Calculated properties

At the HSE level, thallium rhenium fluoride (Tl2ReF6) [#164] shows a computed least direct gap of 4.06 eV.
According to HSE, rubidium sodium thallium fluoride (RbNaTlF3) [#11] has a computed least direct gap of 3.86 eV, a computed band gap with spin-orbit coupling of 3.69 eV and a computed least direct gap with spin-orbit coupling of 3.71 eV.
According to HSE, Ag3PS4 [P-43n] has a computed least direct gap of 1.87 eV and a computed band gap with spin-orbit coupling of 1.86 eV. In the lab, Ag3PS4 (Pmn21) shows a band gap of 2.43 eV (powder, diffuse reflectance).
According to HSE, Tl3SBr [#12] has a computed least direct gap of 1.49 eV, a computed band gap with spin-orbit coupling of 0.86 eV and a computed least direct gap with spin-orbit coupling of 1.36 eV.